crystal	symmetry	case	lab value	method	calculated band gap [eV]
C14H20MnN2O10	P-1	-	-	PBEsol+DMFT	3.09
Au3In2	P-3m1	-	-	HSE	0.00
HfTiVTe6	P3m1	-	-	HSE	0.00
Ba2BO3Br	P321	-	-	DD-r²SCANH	5.68
BaSrNi2Sn2	Cm	-0.75% biaxial strain in the (001) plane	-	GGA-PBEsol	0.00
CCl3F3Ge	C2/m	-	-	HSEsol	6.34
FeCo2Si	P4/mmm	-	-	GGA-PBEsol	0.00
BiNiO3	R-3c	-	BiNiO3 (triclinic distorted perovskite, P-1): band gap = 1.1 eV (powder, soft X-ray emission and absorption)	TM	0.00
HfAgSiAs	P4/nmm	-	-	HSE	0.00
Ti4AlC2S	P-6m2	-	-	r²SCAN+rVV10	0.00
Bi2O2Te	I4/mmm	(100) plane strained biaxially by +0.8%	-	SCAN+rVV10	0.00
InAl5P3Sb3	P3m1	-	-	r²SCAN-L	0.00